How well do first-principles methods describe NbSnS2 (P63/mmc)?

Lattice constant c. Calculations give 17.55 Å with PBE, 17.41 Å with r2SCAN and 17.32 Å with PBEsol. In the lab it is 17.37 Å (diffraction).

Volume. Calculations give 21.11 Å³/atom with r2SCAN, 21.42 Å³/atom with PBE, 20.98 Å³/atom with rev-vdW-DF2, 20.82 Å³/atom with r²SCAN+rVV10, 20.4 Å³/atom with PET-OMAD-S (machine-learned potential), 20.9 Å³/atom with optB86b-vdW and 20.34 Å³/atom with PBEsol. Measurements give 20.78 Å³/atom (diffraction).

Density. Calculations give 5.46 g/cm³ with rev-vdW-DF2, 5.48 g/cm³ with optB86b-vdW, 5.42 g/cm³ with r2SCAN, 5.5 g/cm³ with r²SCAN+rVV10 and 5.34 g/cm³ with PBE. Measurements give 5.51 g/cm³ (X-ray density, X-ray powder diffraction).